DFT-PBE gives GaAlNP(112̄0) (R3m) (t_film = 5.2 Å) a DOS near EF (about ±0.2 eV) of 0.357 states/eV per atom.
DFT-r2SCAN gives a substitutional magnesium impurity at the silver site (Mg(Ag)) in chalcopyrite AgInS₂ (I4̄2d) (1-in-8 replacement) an a-axis length of 5.873 angstrom, a c of 11.49 angstrom, an average of the 4 shortest interatomic distances from the doping site of 2.483 angstrom and a volumetric strain based on volume per atom of 0.693 %.
DFT-r2SCAN predicts that ordered Cs₀.₅Na₀.₅F(112̄0) (R3̄m) (t_film = 9.5 Å) has an IP of 5.74 eV.
DFT (LDA) predicts that Ta2Se5 (C2/m) (remark: doubtful: it includes the strain energy of another functional's geometry) has a formation energy of -0.62 eV/atom.
DFT-PBE predicts that S (P3₁21) has an a-axis length of 5.168 angstrom and a c of 4.407 angstrom.
DFT-PBEsol predicts that Si3Ge3N8 (Pm) has a static dielectric constant ε0 of 9.1.
DFT-PBE gives La₂Sn(101̄0) (P6₃/mmc) (t_film = 4.9 Å) a theoretical electronic band gap of 0.00 eV.
HSE03 gives ordered NaCl₀.₅Br₀.₅(112̄0) (R3̄m) (t_film = 10.4 Å) an IP of 6.76 eV.
DFT (LDA) gives the neutral lithium vacancy (V(Li)) (site 1 of 3) in Li₅AgCl₆ (C2/m) (simulation box of 24 atoms) an avg. 1NN radial relaxation around the defect (+ outward, − inward) of 0.076 angstrom and a max. displacement of host atoms of 0.164 angstrom.
PBE+D3 predicts that a free-standing 2D crystal of ordered InSe₀.₇₅S₀.₂₅ (Cm) (1-layer-thick film) (remark: doubtful: it includes the strain energy of another functional's geometry) has a formation energy of -0.50 eV/atom.
DFT-r2SCAN predicts that NaLiTaNbO6 (R3) has a harmonic average of the effective mass of holes over crystal directions of 2.342 m0 and a ΔH_mix relative to NaLiTa₂O₆ (R3) and NaLiNb₂O₆ (R3) of 2.344 meV per atom.
DFT-HSE06 predicts that Nb substituting for Mo in a sheet of MoSe2 (14.3% Nb) has a theoretical energy gap between occupied and unoccupied states of 0.159 eV, a total spin magnetic moment of the cell of 1 μ_B and a maximum atom-resolved spin moment of 0.152 μ_B.
PBE+D3(BJ) predicts that a free-standing 2D crystal of HfTiS₂Se₂ (Pm) (2-layer) has a theoretical electronic band gap of 0.00 eV.
DFT-r2SCAN predicts that Li₅Al₄(112̄0) (P3̄m1) (t_film = 4.5 Å) (remark: doubtful: it includes the strain energy of another functional's geometry) has a surface energy σ of 0.74 J/m².
DFT-PBE gives ordered CoGe₀.₅Si₀.₅(1 0 0) (P2₁) (t_film = 9.1 Å) a mean NN distance of 2.340 angstrom, a distance between the top and bottom atomic planes of the slab of 7.803 angstrom and a shortest nearest-neighbor distance of 2.289 angstrom.
DFT-r2SCAN gives ordered In₀.₈Ga₀.₂P(1 0 0) (Imm2) (t_film = 4.1 Å) a CBM depth below vacuum of 3.62 eV.
r²SCAN+rVV10 predicts that KLaTi₂O₆(1 0 0) (I4̄2m) (t_film = 10.9 Å) has a CBM depth below vacuum of 3.70 eV.
DFT (LDA) gives Na₅LiCl₄Br₂ (C2) a formation energy of -2.00 eV/atom.
DFT-PBE predicts that GaAlAsSb (P3m1) has a volume of 27.0 Å³ per atom.
DFT (LDA) gives ScInO₃ (R3c) an a-axis length of 5.363 angstrom, a c of 14.30 angstrom, a crystallographic density Dx of 5.813 g/cm³, a mean NN distance of 2.057 angstrom and a shortest nearest-neighbor distance of 2.044 angstrom.
DFT (LDA) gives In₂GaAl₂As₅(112̄0) (R3m) (t_film = 6.3 Å) a theoretical direct gap Eg,dir of 0.592 eV.
DFT-PBEsol gives ordered InSb₀.₇₅P₀.₂₅ (P4̄3m) a formation energy of -0.07 eV/atom.
DFT-PBEsol gives Se substituting for Te in Mg3CTe (Pm-3m) (1 in 8) a substitution energy E_sub of -0.61 eV.
EAM (force field) predicts that the (111) surface of Ru (Fm-3m) (4.3 Å film) has a surface energy σ of 2.66 J/m².
PBE+U predicts that a substitutional titanium impurity at the vanadium site (Ti(V)) in MnVO₄ (Cmmm) (x_Ti = 25%) has a total spin magnetic moment of the cell of 15 μ_B and a maximum atom-resolved spin moment of 3.155 μ_B.
DFT-PBEsol gives HfZrTi₂O₈(1 0 0) (I4̄m2) (t_film = 3.4 Å) (remark: doubtful: it includes the strain energy of another functional's geometry) a surface energy σ of 0.88 J/m².
DFT-PBE predicts that a substitutional oxygen impurity at the nitrogen site (O(N)) (site 4 of 4) in alpha-Si₃N₄ (P31c) (1-in-16 replacement) (remark: doubtful: it includes the strain energy of another functional's geometry) has a substitution energy E_sub of 1.23 eV.
DFT-PBEsol predicts that a substitutional lead impurity at the scandium site (Pb(Sc)) (site 1 of 2) in ordered Sc₀.₆In₀.₄N (C2/m) (1-in-9 replacement) (remark: doubtful: the moment doesn't fit the electron count, so bands are partly filled on this k-mesh) has a total spin magnetic moment of the cell of 0.504 μ_B and a maximum atom-resolved spin moment of 0.101 μ_B.
rSCAN gives Ga substituting for Ge (site 1 of 2) in HfZrGe2O8 (I-4) (1 in 4) a total spin magnetic moment of the cell of 1 μ_B and a maximum atom-resolved spin moment of 0.110 μ_B.
PBE+D3(BJ) gives α-quartz SiO₂ (P3₂21) a volume of 12.3 Å³ per atom. Experimentally, it has a volume of 12.58 Å³/atom (diffraction).
DFT-PBEsol predicts that BaCo₂As₂(1 0 1) (I4/mmm) (t_film = 3.7 Å) has a mean NN distance of 2.472 angstrom, a distance between the top and bottom atomic planes of the slab of 2.734 angstrom and a shortest nearest-neighbor distance of 2.260 angstrom.
MACE-MPA-0 (machine-learned potential) predicts that AlGaPAs (Pmc21) has a volume of 22.3 Å³ per atom.